DFT results

| formula | space group | case | functional | remark | result | measured |
|---|---|---|---|---|---|---|
| Au4Al | I4/m | - | RPBE | +0.24 eV and +0.34 eV on other faces | DFT-RPBE adsorption energy E_ads of H 0.12 eV | - |
| Ta6Nb3Mo | P21/m | - | r²SCAN | - | bulk modulus B 199 GPa | - |
| 1T'-molybdenum ditelluride | - | - | r²SCAN+rVV10 | - | bulk modulus B 40 GPa | bulk modulus = 24 GPa (1T' monoclinic, high-pressure XRD equation of state) |
| LiMg6GaO8 | Fm-3m | - | r²SCAN | - | calculated density 3.96 g/cm3; energy relative to the most stable decomposition products 4 meV/atom; cohesion energy 5.12 eV atom⁻¹ | - |
| PdPtSi2 | P21/m | - | r²SCAN | - | total magnetic moment per atom 0.00 μB per atom | - |
| Ba3Sn2 | P4/mbm | - | r²SCAN | - | calculated density 4.99 g/cm3; energy relative to the most stable decomposition products 94 meV/atom; cohesion energy 3.24 eV atom⁻¹; total DOS at the Fermi energy 1.00 per eV per atom | - |
| B4C (boron carbide) | Cm | substitutional Mn on the B site (Mn_B) | r²SCAN, against HSE06's band edges | - | donor CTL below the CB minimum 2.62 eV; acceptor level above the VBM 3.14 eV; energy separation between the deepest defect level and the nearest band edge 1.18 eV | - |
| Na6Si2Se7 | C2/c | - | HSE | - | calculated Eg^dir 3.35 eV; calculated band gap in the presence of spin-orbit coupling 3.30 eV | - |